DFT results

HSE06 hybrid DFT gives BaCu2Se2 (I4/mmm, No. 139) a computed smallest direct gap of 1.264 eV. When BaCu2Se2 (Pnma) is measured, the band gap is 1.63 eV (diffuse reflectance).
RS-DDH predicts that CdGa2S4 (P-42m, No. 111) has a computed smallest direct gap of 3.172 eV. In the lab, CdGa2S4 (thiogallate, I-4) shows a smallest direct gap of 3.25 eV (300 K, forbidden transition, optical).
HSE06 hybrid DFT gives Na2GeN2 (I4/mmm, No. 139) (-1.5% (100) biaxial strain) a computed smallest direct gap of 1.635 eV, a ΔE vs. the undeformed cell of 2.988 meV atom⁻¹ and a mean biaxial stress (tension positive) of -1.984 GPa.
r2SCAN meta-GGA predicts that Na2PbHgCl6 (R3) (+0.75% uniaxial strain along [1-100]) has a computed smallest direct gap of 3.065 eV.
DD-PBE0 predicts that BN (P-6m2, No. 187) (uniaxial strain ε = +1% along [0001]) has a computed smallest direct gap of 6.710 eV. In the lab, BN (hexagonal (h-BN), P63/mmc) shows a smallest direct gap of 6.45 eV (film, doped, 300 K, photocurrent excitation spectroscopy).
DFT (PBEsol) gives La2Hf2O7 (C2/m, No. 12) a computed smallest direct gap of 4.232 eV.
HSEsol predicts that Al5As4Sb (R3m) has a computed smallest direct gap of 1.473 eV.
HSE06 hybrid DFT gives BiNbO4 (Pbcn, No. 60) (using the BiVO4 cell parameters) a computed smallest direct gap of 3.544 eV. Experiment gives BiNbO4 (P-1) an optical gap of 3.36 eV (at an unstated temperature, by diffuse reflectance, on a polycrystal).